At the optB86b-vdW level, the (110) surface plane of rocksalt InN (Fm-3m) (11.5 Å thick film) shows a mean density of states in a window of roughly ±0.2 eV centred on EF of 0.176 states/eV per atom. According to r2SCAN meta-GGA, the (101) surface plane of YB2C2 (P4/mbm) (5.8 Å thick film) has a mean density of states in a window of roughly ±0.2 eV centred on EF of 0.303 states/eV per atom. At the DFT (PBE) level, the (100) surface plane of InAl2P2As (Imm2) (8.0 Å thick film) (remark: doubtful: it includes the strain energy of another functional's geometry) shows a specific surface energy of 0.70 J m-2. At the DFT (PBE) level, Al6SbAs5 (P31m) shows a calculated band gap Eg of 1.39 eV. At the PBE+D3(BJ) level, Al replacing Pb (Al_Pb) (site 2 of 2) in Pb2SnI6 (P3m1) (1 out of 8) shows a unit-cell parameter a of 4.494 Å, a c-axis length of 20.92 Å, a ⟨dNN⟩ (dopant site, 6-fold coordination) of 2.972 Å and a relative variation of the volume per atom of -1.705 %. According to MACE-MPA-0 (machine-learned potential), the (100) surface plane of CaBGeP (P4/nmm) (10.0 Å thick film) has a specific surface energy of 0.58 J m-2. According to revPBE, Hf3Zr2N5 (C2/m) has a mean density of states in a window of roughly ±0.4 eV centred on EF of 0.312 states/eV per atom. At the SevenNet-l3i5 (machine-learned potential) level, a neutral O vacancy (V_O) (next to 1 Ge and 2 Ti) in TiGeO4 (Cmmm) (24-atom host supercell, chemical potentials taken from the elemental phases) shows an energy of formation of 4.32 eV. According to DFT (PBE), a neutral Sr vacancy in cubic SrTiO3 (Pm-3m) (35-atom cell) has a mean radial shift ⟨Δr⟩ of the defect's first neighbours (negative if inward) of 0.074 Å and a maximum host-atom displacement of 0.086 Å. According to DFT (PBEsol), B replacing Si (B_Si) in α-quartz SiO2 (1 out of 9) has a net spin magnetic moment per cell of 1 μ_B and a highest spin moment of any atom of 0.231 μ_B. At the MACE-MPA-0 (machine-learned potential) level, HfZrTiGeO8 (I-4) shows an atomic volume of 10.9 Å3/atom. According to r²SCAN+rVV10, the (11-20) surface plane of MgZnO2 (P3m1) (9.9 Å thick film) has a valence band maximum below the vacuum level of 6.01 eV. According to DFT (PBEsol), In replacing Sn (In_Sn) in ilmenite-type MgSnO3 (1 out of 8) has a substitution energy E_sub of 2.61 eV. According to DFT (PBE), a (110) film of Na2HgO2 (about 7 Å thick, with Ca for the outermost Hg) has a mean nearest-neighbour distance of 2.170 Å, a separation of the outermost nuclei along the surface normal of 6.546 Å and a substituent–host NN distance in the slab of 2.071 Å. At the DFT (PBE) level, a two-dimensional structure of TiWS2Se2 shows a unit-cell parameter a of 3.309 Å, a unit cell dimension b of 5.828 Å, a mean nearest-neighbour distance of 2.462 Å, a separation of the outermost nuclei along the surface normal of 3.273 Å and a mean bond length at the Ti site for 6-fold coordination of 2.498 Å. At the DFT (PBEsol) level, the (100) surface plane of MgZn2SeTe2 (Imm2) (8.5 Å thick film) shows a specific surface energy of 0.32 J m-2. According to DFT (PBE), the (010) surface plane of AgAlSSe (Cc) (4.2 Å thick film) has an E_vac − E_CBM of 3.49 eV. According to PET-OMat-S (machine-learned potential), a neutral N vacancy (V_N) (next to 4 In and 2 Y) in YIn3N4 (Pm-3m) (32-atom host supercell, chemical potentials taken from the elemental phases) has an energy of formation of 1.15 eV. At the DFT (PBEsol) level, Sn replacing Al (Sn_Al) in MoAlB (C2/c) (1 out of 10) shows a mean density of states in a window of roughly ±0.4 eV centred on EF of 0.253 states/eV per atom. According to revPBE, the (111) surface plane of VPt3 (Pm-3m) (8.9 Å thick film) has a total magnetic moment per atom of 0.22 μB/atom. At the DFT (PBE) level, a neutral Mg vacancy (V_Mg) in MgO (54-atom cell, Mg-rich growth conditions) shows an energy of formation of 8.14 eV. At the DFT (PBEsol) level, Zn5SeTe4 (Imm2) shows a formation energy from the elements of -0.45 eV per atom. According to GLLB-SC, a two-dimensional structure of Mo2S3Se (C2/m) (2-layer slab) has a calculated band gap Eg of 1.83 eV. When Mo2S3Se (alloy, P63/mmc) is measured, the optical gap is 1.79 eV (1 layer, photoluminescence). According to r²SCAN+rVV10, Cr replacing Sn (Cr_Sn) in TiSnSe4 (P3m1) (1 out of 4) (remark: doubtful: it includes the strain energy of another functional's geometry) has a substitution energy E_sub of -0.66 eV.